Simulation summary

KAg2FeV2O8 [P-3, #147] | r²SCAN+rVV10 (remark: not the ground state) | largest local magnetic moment (spin contribution) 4.048 Bohr magnetons; vs observed: ordered moment 3 μB (for Fe, 1.5 K, neutron powder diffraction)
Ruddlesden-Popper Sr3Fe2O6 [I4/mmm, #139], (101) facet, 7.5 Å film | HSEsol (remark: not the ground state) | largest local magnetic moment (spin contribution) 3.975 Bohr magnetons
PdCuBr6 [C2/m], sheet, 2 layers | r²SCAN+D3(BJ) | largest local magnetic moment (spin contribution) 0.492 Bohr magnetons
nickel platinum fluoride Ni2PtF8 [C2/m, #12], (001) facet, 12.5 Å film | GGA-PBEsol (remark: not the ground state) | largest local magnetic moment (spin contribution) 1.639 Bohr magnetons
UCuPO [P4/nmm, #129] | HISS | largest local magnetic moment (spin contribution) 1.709 Bohr magnetons; vs observed: ordered moment 2.42 μB (for U, 2 K, neutron powder diffraction)
lithium calcium hafnium fluoride Li2CaHfF8 [I-4, #82], neutral F vacancy (next to 1 Li), 24-atom cell | vdW-DF (remark: doubtful: differences from other cells or methods may come from unequal k-meshes, smearings or other settings) | largest local magnetic moment (spin contribution) 0.356 Bohr magnetons
Ca2Ru2O7 [Fd-3m], Os substituting for Ru, 1 in 8 | HSE | largest local magnetic moment (spin contribution) 1.769 Bohr magnetons
PbPoMnO6 [P312] | GGA-PBEsol | largest local magnetic moment (spin contribution) 2.530 Bohr magnetons